Calculated properties

- wurtz-stannite AgCd2GaSe4 (Pmn21): HSE calculated band gap E_g 1.53 eV [measured: band gap = 1.7 eV (293 K, optical absorption edge)]
- NaClO4·2H2O (P-1): HSE calculated band gap E_g 7.58 eV
- IrP4 (P21/c): HSE calculated band gap E_g 0.00 eV
- Cd2TeSe (P3m1): HSE calculated band gap E_g 1.07 eV
- CsWF6 (C2/c): r2SCAN+U calculated band gap E_g 2.10 eV
- La5Ag2C2 (Pbam): r²SCAN calculated band gap E_g 0.00 eV
- Pt2GaGe (Pmmn): r²SCAN calculated band gap E_g 0.00 eV
- NaPaF5 (C2/c): r²SCAN calculated band gap E_g 1.33 eV